formula, space group, lab value, method, result
hexagonal ZnLa3N2, "P63/mmc, #194", -, DFT (r2SCAN), largest atomic moment 0.21 μB; magnetisation 0.00 T; size of the spin polarisation at Fermi level 0.00 %; lead of parallel spins over the best other order -16 meV per magnetic atom
orthorhombic Ag3Mn, "Imma, #74", -, DFT (r2SCAN), largest atomic moment 4.29 μB; magnetisation 0.00 T; size of the spin polarisation at Fermi level 0.00 %; lead of parallel spins over the best other order -102 meV per magnetic atom
cubic NiCo6Mn, "Fm-3m, #225", -, DFT (r2SCAN), largest atomic moment 3.40 μB; magnetisation 2.00 T; size of the spin polarisation at Fermi level 41 %; lead of parallel spins over the best other order 84 meV per magnetic atom
hexagonal Ir2Sr3O8, "P-6, #174", -, DFT (r2SCAN), largest atomic moment 0.77 μB; magnetisation 0.00 T; lead of parallel spins over the best other order -36 meV per magnetic atom
inverse spinel Al2NiO4, "Imma, #74", -, r2SCAN+U+rVV10, largest atomic moment 1.67 μB; magnetisation 0.00 T; lead of parallel spins over the best other order -7 meV per magnetic atom
rhombohedral MoInO3, "R-3, #148", -, r2SCAN+U, largest atomic moment 1.78 μB; magnetisation 0.00 T; lead of parallel spins over the best other order -99 meV per magnetic atom
NaNiF3, Cmcm, "NaNiF3 (perovskite, Pnma): ordered moment = 2.2 μB (for Ni, neutron diffraction); NaNiF3 (phase not stated): saturation moment per atom = 0.0118 μB (in a saturating field, 77 K, weak ferromagnetic moment of canted antiferromagnet)", DFT (r2SCAN), largest atomic moment 1.71 μB; magnetisation 0.00 T; lead of parallel spins over the best other order -12 meV per magnetic atom
triclinic TaCu5O6, "P-1, #2", -, r2SCAN+U, largest atomic moment 0.68 μB; magnetisation 0.00 T; lead of parallel spins over the best other order -4 meV per magnetic atom
monoclinic HfAlMn2SiN5, "P21, #4", -, DFT (r2SCAN), largest atomic moment 3.84 μB; magnetisation 0.00 T; lead of parallel spins over the best other order -185 meV per magnetic atom
orthorhombic Al4Mn3Ge2, "Fdd2, #43", -, DFT (r2SCAN), largest atomic moment 2.97 μB; magnetisation 0.00 T; size of the spin polarisation at Fermi level 0.00 %; lead of parallel spins over the best other order -126 meV per magnetic atom
orthorhombic CoFe2Na3As3, "Pmmn, #59", -, DFT (r2SCAN), largest atomic moment 2.99 μB; magnetisation 0.00 T
2H-NiAgO2, "P63/mmc, #194", "NiAgO2 (2H hexagonal, charge-ordered sqrt3 x sqrt3 cell, P6322): ordered moment = 1.522 μB (for Ni, 4 K, neutron powder diffraction)", DFT (r2SCAN), largest atomic moment 0.98 μB; magnetisation 0.26 T; size of the spin polarisation at Fermi level 100 %; lead of parallel spins over the best other order 13 meV per magnetic atom
tetragonal Rh5FeMg4, "P4/mmm, #123", -, DFT (r2SCAN), largest atomic moment 3.46 μB; magnetisation 0.37 T; size of the spin polarisation at Fermi level 3 %; lead of parallel spins over the best other order 17 meV per magnetic atom
tetragonal Ni3MgO4, "P4/mmm, #123", -, r2SCAN+U, largest atomic moment 1.67 μB; magnetisation 0.00 T; lead of parallel spins over the best other order -103 meV per magnetic atom
hexagonal TiSe, "P63/mmc, #194", -, DFT (r2SCAN), largest atomic moment 1.02 μB; magnetisation 0.00 T; size of the spin polarisation at Fermi level 0.00 %; lead of parallel spins over the best other order -47 meV per magnetic atom
monoclinic V2LiCsSi4O12, "C2/m, #12", -, r2SCAN+U, largest atomic moment 1.45 μB; magnetisation 0.00 T; lead of parallel spins over the best other order -24 meV per magnetic atom